Computed values

## KBa2O6I in Fm-3m, cubic
HSE06 results
calculated lowest direct bandgap: 5.090 eV

## Cd5HgSe4Te2 in P3m1, trigonal
r2SCAN+rVV10 results
remark: doubtful: the gap is so narrow that the bands may be crossed or inverted
calculated energy band gap: 0.1 eV

## FeCoNi2 in P4/mmm, tetragonal, biaxial ε∥ = -2%, (001) plane
SCAN results
net spin moment: 1.5 μB/atom

## Ga2CO in R-3m, rhombohedral
MACE-MPA-0 (machine-learned potential) results
average volume per atom: 12 Å³/atom

## InCrO2 in R-3m
PBEsol results
electronic density of states near the Fermi level (within about 0.4 eV): 0.375 states/eV per atom
spin polarization ratio near the Fermi energy: 71.11 %
highest spin magnetic moment among all atomic sites: 2.467 Bohr magnetons

## PbGe2 in Cm, monoclinic
r2SCAN results
average volume per atom: 29 Å³/atom

## cubic perovskite BaZrO3, under uniaxial strain of -2% in the [001] direction
optB88-vdW results
strain energy: 5.293 meV per atom
stress along the uniaxial loading direction (positive for tension): -5.963 GPa

## Ta2NbRu3Ni3Cu3 in P-1
r2SCAN results
ρ: 11.80 g cm⁻³
average nearest-neighbor distance: 2.575 Å
cell length a: 5.158 Å
cell parameter along the b axis: 5.303 Å
lattice constant c: 6.511 Å
average bond length from Nb to its 12 closest atoms: 2.659 Å

## Mg2Zn2SnWO8 in C2/m, monoclinic
HSE06 results
average volume per atom: 11 Å³/atom

## EuMgZnAl in F-43m, cubic, under an applied pressure of 1.5 GPa
HSE06 results
average volume per atom: 22 Å³/atom

## kesterite Cu2CdGeS4 in I-4, tetragonal
r2SCANh results
average volume per atom: 20 Å³/atom
measured: Cu2CdGeS4 (Pmn21): volume = 19.85 Å³/atom (diffraction)

## ZnIr2Se4 in Fd-3m, cubic
rMGGAC results
calculated energy band gap: 1.6 eV

## In6GaSb2As5 in R3m
PBEsol results
remark: doubtful
c-axis lattice thermal conductivity at room temperature: 8.326 W m⁻¹ K⁻¹

## ordered In0.2Al0.8Sb in I-4, tetragonal, constrained to the GaAl4Sb5 lattice
evGW0@r2SCAN results
calculated lowest direct bandgap: 2.291 eV

## Sr2LaTaO6 in C2/m, monoclinic
SevenNet-0 (machine-learned potential) results
θD^el: 367.4 K

## ordered Ba2In0.5Ga2.5Si in Imm2, orthorhombic
PBEsol results
average volume per atom: 28 Å³/atom

## MgGa2SiO6 in I4/m, tetragonal
DSH results
calculated lowest direct bandgap: 2.691 eV

## Zn2SiO4 in Cmmm, orthorhombic
PBEsol results
average volume per atom: 10 Å³/atom
measured: Zn2SiO4 (R-3): volume = 12.52 Å³/atom (diffraction)

## Ti3GeN2 in P63/mmc, hexagonal
LDA (VWN) results
electronic density of states near the Fermi level (within about 0.4 eV): 0.462 states/eV per atom

## Ta2Si in I4/mcm, tetragonal, +3% (001) biaxial strain, out-of-plane dimension fixed
r2SCAN+rVV10 results
calculated energy band gap: 0.0 eV
measured: unstrained Ta2Si (I4/mcm): band gap = 0 eV (metallic, no gap)

## NbRuRhCu in Pmmm, on the lattice of NbRuNiCu
MACE-MPA-0 (machine-learned potential) results
remark: without LO-TO splitting
top zone-centre optical mode: 266 cm^-1

## Ru3P2 in P-3m1
MS0 results
formation energy per atom: -0.4 eV/atom

## HfZr2C3 in P3m1, trigonal
RS-DDH results
calculated lowest direct bandgap: 0.729 eV

## BeZn3S2TeSe in Amm2, orthorhombic
r2SCAN results
hole effective mass (harmonic mean over directions): 0.351 m0
highest Gamma-point phonon wavenumber of the calculated cell: 495.2 cm^-1
formation energy referenced to the Amm2 phases of BeZn3S2Se2 and BeZn3S2Te2: -11.38 meV per atom